DFT-r2SCAN run on Co₂CN₃ (P4̄m2, tetragonal) finished: cell volume per atom = 11 Å³/atom
DFT-r2SCAN run on W2FeSn (I4/mmm) finished: cell volume per atom = 18 Å³/atom
DFT-r2SCAN run on WN (Pnma, orthorhombic) finished: cell volume per atom = 10 Å³/atom [experimental value: WN (P-6m2): volume 10.23 Å³/atom (diffraction)]
DFT-r2SCAN run on FeY₂ (Pnma, orthorhombic) finished: cell volume per atom = 25 Å³/atom
DFT-r2SCAN run on K₂FrAs (P3̄m1, trigonal) finished: cell volume per atom = 42 Å³/atom
DFT-r2SCAN run on Au₂Sr₃O₄ (C2/m, monoclinic) finished: cell volume per atom = 18 Å³/atom
DFT-r2SCAN run on Fe₆Si₂B (P6̄2m, hexagonal) finished: cell volume per atom = 11 Å³/atom
DFT-r2SCAN run on Mg₃GeO₅ (P2₁/m, monoclinic) finished: cell volume per atom = 10 Å³/atom
DFT-r2SCAN run on Zn₂Sr₂SiN₄ (Pc, monoclinic) finished: cell volume per atom = 14 Å³/atom
r2SCAN+U run on NbNiAg₃O₅ (P1̄, triclinic) finished: cell volume per atom = 13 Å³/atom
DFT-r2SCAN run on Ti2SiN4 (Pbam) finished: cell volume per atom = 9 Å³/atom
r2SCAN+U run on Mn₂Y₂O₅ (Cm, monoclinic) finished: cell volume per atom = 14 Å³/atom